| compound | symmetry | system | method | remark | result | measured |
|---|---|---|---|---|---|---|
| PdGaTe4 | P-1 | - | DFT (PBEsol) | - | cell parameter a 4.078 Å; b 6.596 Å; lattice parameter c 6.622 Å; density 7.647 g/cm³; average nearest-neighbor distance ⟨dNN⟩ 2.715 Å; average bond length from Ga to its 6 closest atoms 2.802 Å | - |
| ordered Mg0.75Zn0.25Se | R-3m | - | DFT (PBEsol) | - | cell parameter a 3.823 Å; lattice parameter c 37.45 Å; density 4.772 g/cm³; average nearest-neighbor distance ⟨dNN⟩ 2.692 Å | - |
| Ba2GeSe4 | Ama2 | -1.6% biaxial strain in the (001) plane | r2SCAN meta-GGA | - | cell parameter a 10.55 Å; b 10.89 Å; lattice parameter c 7.865 Å; density 4.877 g/cm³; average nearest-neighbor distance ⟨dNN⟩ 2.591 Å; shortest Ba–neighbor distance in the first coordination shell 3.141 Å | - |
| SiH3I | Pmn21 | at 1.5 gigapascals | HSE06+D3 | - | cell parameter a 6.840 Å; b 5.928 Å; lattice parameter c 4.310 Å; density 3.003 g/cm³; average nearest-neighbor distance ⟨dNN⟩ 1.667 Å; shortest H–neighbor distance in the first coordination shell 1.475 Å | - |
| Pt2Si | I4/mmm | - | r2SCAN meta-GGA | - | cell parameter a 3.944 Å; lattice parameter c 5.957 Å; density 14.99 g/cm³; average nearest-neighbor distance ⟨dNN⟩ 2.471 Å | a = 3.948, c = 5.963 Å (diffraction), density 15.196 g/cm³ (α, ZrH2 type, at 34 at.% Si, X-ray density) |
| Ag3BiSe4 | I-42m | - | r2SCAN meta-GGA | - | cell parameter a 6.106 Å; lattice parameter c 12.15 Å; density 6.220 g/cm³; average nearest-neighbor distance ⟨dNN⟩ 2.627 Å | - |
| CsRbZnTe | I-4m2 | - | r2SCAN meta-GGA | - | cell parameter a 6.229 Å; density 3.996 g/cm³; average nearest-neighbor distance ⟨dNN⟩ 3.815 Å; average bond length from Zn to its 8 closest atoms 3.815 Å | - |
| Cu2HgSiSe4 | I-42m | -4.5% biaxial strain in the (001) plane | HSE06 hybrid DFT | - | cell parameter a 5.492 Å; lattice parameter c 11.66 Å; density 6.343 g/cm³; average nearest-neighbor distance ⟨dNN⟩ 2.359 Å; shortest Se–neighbor distance in the first coordination shell 2.284 Å; longest Se–neighbour distance in the first coordination sphere 2.621 Å | unstrained Cu2HgSiSe4 (wurtz-stannite, Pmn21): density 6.248 g/cm³ (300 K, X-ray) |
| SnGe2SiO8 | Cmmm | - | r2SCAN meta-GGA | - | cell parameter a 6.218 Å; b 6.336 Å; lattice parameter c 5.847 Å; density 6.056 g/cm³; average nearest-neighbor distance ⟨dNN⟩ 1.857 Å | - |
| SrCo3Al2 | P6/mmm | - | r2SCAN meta-GGA | - | cell parameter a 5.499 Å; lattice parameter c 3.761 Å; density 5.369 g/cm³; average nearest-neighbor distance ⟨dNN⟩ 2.580 Å; average bond length from Al to its 6 closest atoms 2.461 Å | - |
| fergusonite LuNbO4 | C2/c | +1% biaxial strain in the (001) plane | HSE06 hybrid DFT | - | cell parameter a 7.057 Å; b 10.97 Å; lattice parameter c 5.050 Å; density 7.644 g/cm³; average nearest-neighbor distance ⟨dNN⟩ 1.936 Å; shortest O–neighbor distance in the first coordination shell 1.846 Å | LuNbO4 (C2/c): a = 6.981, b = 10.827, c = 5.041 Å (single crystal, single-crystal X-ray diffraction, on the paper's own axes) |
| Rb3NbSe3Te | R3m | - | r2SCAN meta-GGA | - | cell parameter a 11.30 Å; lattice parameter c 8.230 Å; density 3.907 g/cm³; average nearest-neighbor distance ⟨dNN⟩ 2.836 Å; average bond length from Rb to its 13 closest atoms 3.981 Å | - |
| K4InI3Br2 | C2/m | - | r2SCAN meta-GGA | - | cell parameter a 15.39 Å; b 6.904 Å; lattice parameter c 10.90 Å; density 3.282 g/cm³; average nearest-neighbor distance ⟨dNN⟩ 3.359 Å; angle β between the conventional lattice vectors a and c 134.8 ° | - |
| GaAl2As3 | I-4m2 | at 3 gigapascals | r2SCAN meta-GGA | - | cell parameter a 3.967 Å; lattice parameter c 16.78 Å; density 4.381 g/cm³; average nearest-neighbor distance ⟨dNN⟩ 2.426 Å; shortest Ga–neighbor distance in the first coordination shell 2.429 Å; longest Ga–neighbour distance in the first coordination sphere 2.429 Å | - |
| ordered Sc0.75In0.25N | Pm-3m | at 3 gigapascals | r2SCAN meta-GGA | - | cell parameter a 4.532 Å; density 5.454 g/cm³; average nearest-neighbor distance ⟨dNN⟩ 2.266 Å; shortest N–neighbor distance in the first coordination shell 2.266 Å; longest N–neighbour distance in the first coordination sphere 2.266 Å; change in cell volume -1.432 % | - |
| LiMgBi | P63mc | - | r2SCAN meta-GGA | - | cell parameter a 4.755 Å; lattice parameter c 7.895 Å; density 5.161 g/cm³; average nearest-neighbor distance ⟨dNN⟩ 2.902 Å | - |
| wurtzite BP | - | ε_[0001] = -0.8%, uniaxial | r2SCAN meta-GGA | - | cell parameter a 3.189 Å; lattice parameter c 5.248 Å; density 3.003 g/cm³; average nearest-neighbor distance ⟨dNN⟩ 1.955 Å; shortest B–neighbor distance in the first coordination shell 1.955 Å; longest B–neighbour distance in the first coordination sphere 1.966 Å | unstrained BP (sphalerite, F-43m): density 2.89 g/cm³ (300 K, pycnometry) |
| Sn2GeSiO8 | C2/m | - | r2SCAN meta-GGA | - | cell parameter a 9.055 Å; b 6.003 Å; lattice parameter c 4.544 Å; density 6.269 g/cm³; average nearest-neighbor distance ⟨dNN⟩ 1.858 Å; angle β between the conventional lattice vectors a and c 91.17 ° | - |
| CaBiO3 | R3 | at 15 GPa | r2SCAN meta-GGA | - | cell parameter a 5.758 Å; lattice parameter c 13.62 Å; density 7.564 g/cm³; average nearest-neighbor distance ⟨dNN⟩ 2.120 Å; shortest O–neighbor distance in the first coordination shell 2.034 Å; longest O–neighbour distance in the first coordination sphere 2.277 Å | - |
| Sc6O | P-31m | ε_[0001] = -4.5%, uniaxial | r2SCAN meta-GGA | - | cell parameter a 5.760 Å; lattice parameter c 4.982 Å; density 3.314 g/cm³; average nearest-neighbor distance ⟨dNN⟩ 2.228 Å; shortest O–neighbor distance in the first coordination shell 2.228 Å; longest O–neighbour distance in the first coordination sphere 2.228 Å | - |
| WO2 | I4/mmm | - | r2SCAN+rVV10 | doubtful | cell parameter a 3.457 Å; lattice parameter c 4.900 Å | - |
| MnSnS4 | P2/m | - | r2SCAN+rVV10 | - | cell parameter a 5.723 Å; b 3.534 Å; lattice parameter c 6.130 Å; density 4.044 g/cm³; average nearest-neighbor distance ⟨dNN⟩ 2.410 Å; angle β between the conventional lattice vectors a and c 90.27 ° | - |
| NaCuHgSnSSe3 | P1 | - | r2SCAN meta-GGA | - | cell parameter a 5.969 Å; b 6.039 Å; lattice parameter c 7.193 Å; density 5.292 g/cm³; average nearest-neighbor distance ⟨dNN⟩ 2.444 Å | - |
| Ni3Sn | I4/mmm | -3% biaxial strain in the (110) plane | r2SCAN meta-GGA | - | cell parameter a 3.794 Å; lattice parameter c 6.849 Å; density 9.956 g/cm³; average nearest-neighbor distance ⟨dNN⟩ 2.555 Å; shortest Sn–neighbor distance in the first coordination shell 2.555 Å; longest Sn–neighbour distance in the first coordination sphere 2.774 Å | - |